Crystal	Symmetry	Case	Theory	Remark	Result	experiment
VPdLiO4	No. 74	-	PBE+U	-	largest spin moment on one atom 0.000 μB	-
Ta3CN2	No. 46	-	LDA	-	density of states within about 0.4 eV of the Fermi level 0.218 states/eV per atom	-
ordered In0.25Ga0.75Se	No. 156	+0.75% [11-20] uniaxial strain	PBE0@PBE	-	calculated smallest direct gap 1.845 eV	-
Ti2Nb2CN3	No. 65	under uniaxial strain of -2.25% in the [001] direction, other dimensions fixed	TPSS	-	density of states within about 0.2 eV of the Fermi level 0.399 states/eV per atom; energy relative to the unstrained cell 9.372 meV/atom; uniaxial stress, positive in tension -11.86 GPa	-
Al2GeSiO7	No. 8	-	PBEsol	-	mean distance from the Al site to its 6 nearest neighbours 2.051 Å	-
TiPbBa2O6	No. 123	at 8 GPa	PBEsol	-	calculated band gap 0.4 eV	-
HfSSe	C2/m	at 4.5 GPa	PET-MAD-S 1.6+D3(BJ) (machine-learned potential)	without LO-TO splitting	highest zone-center phonon frequency 320 cm-1	-
BiZnCu6	No. 25	ε_biax = +2% in the (010) plane, all other strains zero	r²SCAN	-	mean distance to the nearest neighbour 2.561 Å; shortest distance from Cu to its first shell of neighbours 2.446 Å; longest distance from Cu to its first shell of neighbours 3.251 Å	-
MnGe3S2Se2	No. 44	-	MACE-MPA-0 (machine-learned potential)	without LO-TO splitting	highest zone-center phonon frequency 208 cm-1	-
Pd2Ba	No. 227	at the lattice parameters of CaPd2	PBE	-	lowest optical phonon at the zone centre (negative if imaginary) 91.37 cm⁻¹	-
Pd	Fm-3m	-	PBE	-	elastic constant C44 63.28 GPa; Poisson's ratio (Hill average) 0.383; longitudinal speed of sound in a polycrystal 4.427 km/s; transverse speed of sound in a polycrystal 1.927 km/s; elastic Debye temperature 260.9 K	C44 = 72 GPa (fcc, 300 K), Poisson's ratio = 0.39 (296 K, annealed), longitudinal speed of sound = 4540 m/s (fcc, 293 K), transverse speed of sound = 1900 m/s (fcc), Debye temperature = 275 K (from elastic constants, elastic constants extrapolated to 0 K)
indium(III) oxide	No. 62	-	SevenNet-0 (machine-learned potential)	-	volume 13 Å³/atom	In2O3 (R-3c): volume = 12.61 Å³/atom (diffraction)